Simulation summary

We ran PBEsol on CaBi2S3O [Cm] (remark: without LO-TO splitting) and found that its highest zone-center phonon frequency is 356 cm⁻¹.
When Ca1 Ga6 Pt1 [P4/mmm] is calculated with MACE-MPA-0 (machine-learned potential) (remark: without LO-TO splitting), the highest zone-center phonon frequency is 229 cm⁻¹.
We ran PBEsol on Co1 Cu1 Ni1 [I4mm] (remark: without LO-TO splitting) and found that its highest zone-center phonon frequency is 280 cm⁻¹.
When Fe1 Ta2 V3 [R-3m] is calculated with PET-OMat-S (machine-learned potential) (remark: without LO-TO splitting), the highest zone-center phonon frequency is 390 cm⁻¹.
We ran HSE06 on Au1 Y4 Zn1 [P4/mmm] (remark: without LO-TO splitting) and found that its highest zone-center phonon frequency is 148 cm⁻¹.
We ran r2SCAN on ordered Mg0.5Cd0.5Se [P4/mmm] (remark: without LO-TO splitting) and found that its highest zone-center phonon frequency is 176 cm⁻¹.
We ran PBEsol on zinc-blende ZnS (under +2.25% shear between [110] and [001]) (remark: without LO-TO splitting) and found that its highest zone-center phonon frequency is 282 cm⁻¹. Experimentally, unstrained ZnS (F-43m) has a highest zone-centre phonon of 277 cm⁻¹ (Raman scattering at room temperature).
When In3AlAs4 [P3m1] (+1.5% biaxial strain in the (0001) plane) is calculated with HSE06 (remark: without LO-TO splitting), the highest zone-center phonon frequency is 352 cm⁻¹.